First-principles data

Calculations on a (1 0 0)-oriented CrF<sub>8</sub>Mn<sub>2</sub>Sr surface in Cmmm (film thickness 10.5 Å) with r²SCAN (remark: not the ground state) yield an E<sub>surf</sub> of 0.44 J/m2.

Calculations on selenium-site antimony in Cu<sub>3</sub>PSe<sub>4</sub> in P-43m (1 out of 16) with PBEsol+D3 yield an average DOS within approximately ±0.4 eV of the Fermi level of 0.404 states/eV per atom.

Calculations on a (11-20)-oriented CuGe<sub>2</sub>La<sub>2</sub>Ni surface in P-6m2 (film thickness 6.2 Å) with LDA (remark: doubtful: it includes the strain energy of another functional's geometry) yield an E<sub>surf</sub> of 1.46 J/m2.

Calculations on a neutral tantalum vacancy (8-fold site) in IrTa<sub>8</sub> in I4/mmm (27-atom cell, Ta-rich growth conditions) with r²SCAN+SOC yield an E<sub>f</sub> of 3.05 eV.

With r²SCAN, we obtain for AsNb<sub>2</sub>PRh<sub>2</sub> in P2<sub>1</sub>/m a bulk modulus B<sub>0</sub> of 223 GPa.

With MS-PBEl, we obtain for a (0001)-oriented Co<sub>2</sub>Se<sub>3</sub> surface in R-3c (film thickness 5.2 Å) (remark: doubtful) an electron work function of 5.39 eV.

Calculations on a (0 0 1)-oriented P<sub>2</sub>Ru<sub>4</sub>Y surface in P4<sub>2</sub>/mnm (film thickness 7.5 Å) with r²SCAN-L (remark: doubtful: it includes the strain energy of another functional's geometry) yield an E<sub>surf</sub> of 2.12 J/m2.

Calculations on Co<sub>2</sub>ScZn in Cmcm with BEEF-vdW (remark: doubtful) yield a heat of formation of -0.20 eV/atom.

With GGA-PBEsol, we obtain for a (1 1 1)-oriented CNi<sub>6</sub>Zn<sub>2</sub> surface in Fm-3m (film thickness 12.5 Å) a theoretical band-gap energy of 0.00 eV.

Calculations on a (0 0 1)-oriented AlGe<sub>2</sub>V<sub>8</sub> surface in C2/m (film thickness 11.2 Å) with r²SCAN (remark: doubtful: the cells may be in different spin or electronic states, so their differences needn't come from the stated change) yield an average DOS within approximately ±0.2 eV of the Fermi level of 0.635 states/eV per atom.

Calculations on iron-site manganese (next to 3 Co, 6 Fe and 3 Ni) in Co<sub>5</sub>Fe<sub>2</sub>Ni<sub>3</sub> in P3m1 (16.7% Mn doping) with GGA-PBEsol (remark: doubtful) yield a lattice parameter a of 2.455 Å, a c-axis length of 19.99 Å, a mean distance between the dopant and its 12 nearest neighbours of 2.442 Å and an atomic volume change ΔΩ/Ω<sub>0</sub> of -0.157 %.

Calculations on a (010) film of Sr5Si4 (about 7 Å thick, with Ca for the outermost Sr) with HSE (remark: doubtful: this k-mesh is coarse for a metal) yield an electron work function of 3.37 eV.

Calculations on β′-NbRu with MACE-MPA-0 (machine-learned potential) yield a cell volume per atom of 16.0 Å³/atom. In the lab, it shows a volume of 15.88 Å³/atom (diffraction).

Calculations on AgAu<sub>2</sub> in Pnma with WC yield an average DOS within approximately ±0.4 eV of the Fermi level of 0.277 states/eV per atom.

Calculations on Ag2In2TeSe3 in C2 with r²SCAN yield a crystallographic density D<sub>x</sub> of 5.702 g/cm3, an average distance from each atom to its closest neighbor of 2.648 Å, a lattice parameter a of 13.57 Å, a unit-cell edge length b of 6.207 Å, a c-axis length of 6.273 Å and a β (conventional cell) of 116.8 deg.

With r²SCAN, we obtain for AlIn<sub>4</sub>P<sub>3</sub>Sb<sub>2</sub> in I-4m2 a lattice parameter a of 4.307 Å and a c-axis length of 30.41 Å.

With WC, we obtain for neutral antisite indium on the phosphorus sublattice (site 2 of 3) in AsIn<sub>2</sub>P in Pmm2 (32-atom supercell, referenced to the pure elements) (remark: doubtful: it includes the strain energy of another functional's geometry) an E<sub>f</sub> of 2.27 eV.

With r²SCAN, we obtain for Ti2WCo in P4/mmm a lattice parameter a of 3.076 Å and a c-axis length of 6.189 Å.

Calculations on a (10-10)-oriented CaMg<sub>6</sub>Y<sub>2</sub> surface in P6/mmm (film thickness 15.6 Å) with GGA-PBEsol yield an average DOS within approximately ±0.2 eV of the Fermi level of 1.047 states/eV per atom.

Calculations on C<sub>3</sub>Nb<sub>2</sub>Ta<sub>4</sub> in P3m1 with PBEsol+DMFT yield a largest long-lived d-shell local moment in the paramagnetic state of 0.044 μ_B and a largest instantaneous d-shell magnetic moment of 1.680 μ_B.

With r²SCAN+D3(BJ), we obtain for a neutral titanium vacancy (site 2 of 2) in Ir<sub>2</sub>Nb<sub>3</sub>Ti<sub>3</sub> in Pmm2 (32-atom supercell) an average DOS within approximately ±0.4 eV of the Fermi level of 0.843 states/eV per atom.

Calculations on plutonium-site hafnium in CPuRu<sub>3</sub> in Pm-3m (25% Hf doping) with GGA-PBEsol yield a mean distance between the dopant and its 12 nearest neighbours of 2.860 Å.

With HSE06+D3, we obtain for NbO<sub>5</sub>V in Pmn2<sub>1</sub> a cell volume per atom of 12.9 Å³/atom.

Calculations on neutral antisite gold on the zirconium sublattice in AuNiPtZn<sub>3</sub>Zr<sub>3</sub> in P3 (27-atom supercell) with HSE yield an average DOS within approximately ±0.4 eV of the Fermi level of 0.475 states/eV per atom.